{"formula": "palladium telluride (Pd₂Te₃)", "sg": "R3̄m", "case": "neutral point defect Te_Pd, 35-atom simulation cell", "xc": "HSE06", "density of states within about 0.4 eV of the Fermi energy [states/eV per atom]": 0.454}
{"formula": "ordered ZrSe₀.₇₅Te₁.₂₅", "sg": "Pm", "xc": "rev-vdW-DF2", "density of states within about 0.4 eV of the Fermi energy [states/eV per atom]": 0.303}
{"formula": "vanadium niobium molybdenum telluride (V₂NbMoTe₈)", "sg": "Pmm2", "xc": "LDA", "density of states within about 0.4 eV of the Fermi energy [states/eV per atom]": 0.605, "spin polarization ratio near the Fermi energy [%]": -8.43, "largest atomic spin magnetic moment [μ_B]": 1.043}
{"formula": "intermetallic Au₁₃Cu₃", "sg": "Amm2", "xc": "optB88-vdW", "remark": "doubtful", "density of states within about 0.4 eV of the Fermi energy [states/eV per atom]": 0.275}
{"formula": "MnAu2", "sg": "Pnma", "xc": "HSE06", "density of states within about 0.4 eV of the Fermi energy [states/eV per atom]": 0.300, "largest atomic spin magnetic moment [μ_B]": 4.487, "measured": "MnAu2 (I4/mmm): ordered moment = 3.6 μB (powder, for Mn, 0 K, neutron diffraction)"}
{"formula": "intermetallic Ca₂Rh₃Zn", "sg": "R3̄m", "case": "neutral point defect Vac_Ca, 24-atom simulation cell", "xc": "HSE12s", "density of states within about 0.4 eV of the Fermi energy [states/eV per atom]": 0.464}
{"formula": "intermetallic HfIrRhNi", "sg": "Pmmm", "case": "neutral point defect Rh_Ni, 32-atom simulation cell", "xc": "r2SCAN+rVV10", "density of states within about 0.4 eV of the Fermi energy [states/eV per atom]": 0.765}
{"formula": "B2 VRu", "case": "point defect Pd_V, 6.25% Pd substitution", "xc": "r²SCAN", "density of states within about 0.4 eV of the Fermi energy [states/eV per atom]": 1.167}
{"formula": "GaAl₃N₃P", "sg": "Cm", "xc": "MS-B86bl", "density of states within about 0.4 eV of the Fermi energy [states/eV per atom]": 0.093}
{"formula": "intermetallic Pd₃In", "sg": "Pm3̄m", "xc": "HSE06", "density of states within about 0.4 eV of the Fermi energy [states/eV per atom]": 0.513}
{"formula": "Hf5C3Sn2", "sg": "C2/m", "case": "P substituting for C (site 2 of 2), 1 in 9", "xc": "HSE06", "density of states within about 0.4 eV of the Fermi energy [states/eV per atom]": 0.261}
{"formula": "Sr2CaAu2", "sg": "P4/mbm", "case": "neutral Au vacancy, 40-atom cell", "xc": "r²SCAN", "density of states within about 0.4 eV of the Fermi energy [states/eV per atom]": 0.590}